Calculated properties

According to HSE, a free-standing 2D crystal of Pb5S2I6 in C2/m, no. 12 (layer count 1) has a theoretical Eg of 3.02 eV. Experiment gives bulk Pb5S2I6 (C2/m) an optical gap of 2.0 eV (single crystal, 298 K, approximate value, reflectance).
At the vdW-DF2 level, a slab model of the (11-20) surface of PtFeO2 (ca. 8 Å thick, in the ordered crystal's own setting, outermost Fe sites occupied by Co) shows a theoretical Eg of 0.00 eV.
At the HSEsol level, YZn2Ge2 in Cmcm, no. 63 shows a theoretical Eg of 0.00 eV.
At the HSE level, CuCd2GaTe4 in I-42m, no. 121 shows a theoretical Eg of 1.32 eV.
At the mBEEF level, L10 FeNi(110) surface in P4/mmm, no. 123 (5.2 Å slab) shows a theoretical Eg of 0.00 eV.
At the HSE level, HfRuPdGa in I-4m2, no. 119 shows a theoretical Eg of 0.00 eV.
According to OFR2, Zr2AuAg in P4/mmm has a theoretical Eg of 0.00 eV.
According to r²SCAN, VCu2(10-10) surface in P6/mmm, no. 191 (7.2 Å slab) has a theoretical Eg of 0.00 eV.
At the r²SCAN level, Fe4Pt2Pd3(100) surface in C2/m, no. 12 (8.0 Å slab) shows a theoretical Eg of 0.00 eV.
At the r²SCAN level, SrMg2PtIn in I4mm shows a theoretical Eg of 0.00 eV.
At the GW (G₀W₀@PBEsol) level, SrCuSeF(100) surface in P4/nmm, no. 129 (6.0 Å slab) shows a theoretical Eg of 2.33 eV. As measured, SrCuSeF (P4/nmm) has a band gap of 2.8 eV (film, UV-vis-NIR optical transmission).
According to HSE12s, the (110) surface of Ti4Ru5Ga in P4/mmm (4.3 Å film) has a theoretical Eg of 0.00 eV.